compound & symmetry & case & theory & remark & result & expt. \\
\hline
RbYbLuF₆ & P3m1 & - & r²SCAN & - & calculated band gap 0.0 eV & - \\
Pb₂BiO₂I₃ & P4mm & - & r²SCAN+rVV10 & - & calculated band gap 0.6 eV & - \\
K2NiF4-type La₂CoO₄ & - & - & r²SCAN+U & - & formation energy -3.0 eV/atom & - \\
RbInGa₂ & C2 & - & r²SCAN & - & formation energy -0.2 eV/atom & - \\
Mn₉O₈Cl₂ & R3̄m & - & r²SCAN & the magnetic order is undecided & largest atomic moment 4.19 μB; magnetisation 0.25 T; lead of parallel spins over the best other order -106 meV per magnetic atom & - \\
MgNi₁₁ & P3̄m1 & - & r²SCAN & - & largest atomic moment 0.81 μB; magnetisation 0.64 T; size of the spin polarisation at Fermi level 64 %; lead of parallel spins over the best other order 32 meV per magnetic atom & - \\
Li2NiBr4 & Cmmm & - & r²SCAN & - & largest atomic moment 1.56 μB; magnetisation 0.00 T; lead of parallel spins over the best other order -5 meV per magnetic atom & - \\
CoCrO(AsO₄) & C2/c & transition: Néel & r²SCAN+U fit to orders, Monte Carlo & - & Néel temperature by the fit to orders 38 K & - \\
Ag2Se & P212121 & - & r²SCAN & - & volume 20 Å³/atom & volume 19.86 Å³/atom (290 K, diffraction) \\
SrCaBeZnSi₂ & P2₁/m & non-spin-polarized & r²SCAN & - & volume 21 Å³/atom & - \\
NaOsMoO6 & P3 & - & r²SCAN+U & - & largest atomic moment 1.22 μB; magnetisation 0.00 T; lead of parallel spins over the best other order -19 meV per magnetic atom & - \\
Rh₄Pt₂Al₇ & R3̄m & - & PBEsol, Reuss's bound at 300 K & - & Reuss bulk modulus at 300 K by PBEsol 182 GPa & - \\